DFT results

Calculations on MnIr3Al2 (P-3m1) (spins up-up-down-down) with N12 yield a net spin moment of 0.0 μ_B/atom.
Calculations on Bi3S3O2 (I4/mmm) with evGW@r²SCAN yield a calculated minimum direct energy gap of 0.872 eV.
Calculations on C5OsSe5 (C2/c) (on the lattice of C5FeSe5) with r²SCAN yield a CBM effective mass of 1.87 m₀.
With r²SCAN+D3(BJ)-ATM, we obtain for BaTiO3 (Amm2) a formation enthalpy of -3.5 eV atom⁻¹. Experiment gives BaTiO3 (α) a formation enthalpy of -1651.8 kJ/mol, or -3.424 eV/atom (298 K).
With TASK, we obtain for HoSb2O4Cl (P4/mmm) a largest on-site spin moment of 3.854 μ_B.
With HSE, we obtain for NbMnNi2 (I4/mmm) (spins parallel) a net spin moment of 0.8 μ_B/atom.
With PET-MAD-S 1.6+D3(BJ) (machine-learned potential), we obtain for alpha-As2Te3 (+3% uniaxial strain along [001]) a volume of 30 Å3/atom. In experiments on unstrained As2Te3 (C2/m), the volume is 28.25 Å³/atom (diffraction).
Calculations on InGa3As2Sb2 (Pmm2) with N12 yield a formation enthalpy of -0.2 eV atom⁻¹.
Calculations on BaSr2Mg3O6 (C2) (+4.5% shear strain between [100] and [010]) with vdW-DF2 yield a hole effective mass (harmonic mean over directions) of 2.946 m₀.
Calculations on Ca4N2ClI (R-3m) with PBE0 yield a calculated minimum direct energy gap of 4.214 eV.
Calculations on ZrNi2Ge (P63/mmc) with SevenNet-l3i5 (machine-learned potential) yield a volume of 15 Å3/atom.
Calculations on SrV2O5 (Pmmn) with HSE yield a volume of 13 Å3/atom.
Calculations on MnRhCoGe (F-43m) (+1% uniaxial strain along [111]) with r²SCAN yield a longitudinal stress in uniaxial tension (+) or compression (−) of 2.618 GPa.
Calculations on orthorhombic LaTaO4 (+3% uniaxial strain along [100]) with GGA-PBEsol yield a volume of 14 Å3/atom. In experiments on unstrained LaTaO4 (Cmc21), the volume is 13.61 Å³/atom (diffraction).
With optPBE-vdW, we obtain for Sn4SiCGe4 (P1) a calculated band gap of 0.0 eV.
Calculations on BaIrPtO6 (P312) (+1% biaxial strain in the (0001) plane) with r²SCAN+SOC yield a largest on-site spin moment of 1.156 μ_B and a largest magnitude of the atomic orbital moment μ_L of 0.031 μ_B.